Calculated properties

Within r²SCAN, ordered Sn0.125Ge0.125Si0.75 [P3m1] is found to have a mean atomic volume of 22.1 Å3/atom.
cubic perovskite SrSiO3 (-0.8% [110] uniaxial strain) was studied in r²SCAN, where its mean atomic volume equals 9.8 Å3/atom. In the lab, unstrained SrSiO3 (C2/c) shows a volume of 14.92 Å³/atom (293 K, diffraction).
ScHfNi [P4/nmm] was studied in GGA-PBEsol, where its mean atomic volume equals 19.1 Å3/atom.
Y4LiZn [P4/mmm] was studied in HSE, where its mean atomic volume equals 27.7 Å3/atom.
Within LDA, Co7Au [Fm-3m] is found to have a mean atomic volume of 10.9 Å3/atom.
Within HSE, ZnSnP2 [R3m] is found to have a mean atomic volume of 22.8 Å3/atom.
La3Y3Zn3Mg2Al [Imm2] was studied in MACE-MPA-0 (machine-learned potential), where its mean atomic volume equals 26.4 Å3/atom.
Within PBEsol+SOC, ThOsH6 [R-3m] is found to have a mean atomic volume of 8.3 Å3/atom.
CdRhF6 [R-3] was studied in SevenNet-l3i5 (machine-learned potential), where its mean atomic volume equals 14.7 Å3/atom.
In2BiSe [R-3m] was studied in LDA, where its mean atomic volume equals 26.4 Å3/atom.
Within r²SCAN, CsRbGeBr4 [I4mm] is found to have a mean atomic volume of 38.0 Å3/atom.
Within OFR2, VMo [Pm-3m] (periodic 1/1 multilayer) is found to have a mean atomic volume of 14.1 Å3/atom.
Within GGA-PBEsol, SiC [P42/mnm] is found to have a mean atomic volume of 10.9 Å3/atom. As measured, SiC (51-layer polytype, R3m) has a volume of 10.34 Å³/atom (diffraction).
Ag2CdGeSe4 [I-4] was studied in r²SCAN, where its mean atomic volume equals 26.5 Å3/atom.
Within r2SCAN+rVV10, ordered Si0.5Ge0.125Sn0.375 [P2] is found to have a mean atomic volume of 25.3 Å3/atom.
In2PBi [R3m] was studied in PET-MAD-S 1.6 (machine-learned potential), where its mean atomic volume equals 31.5 Å3/atom.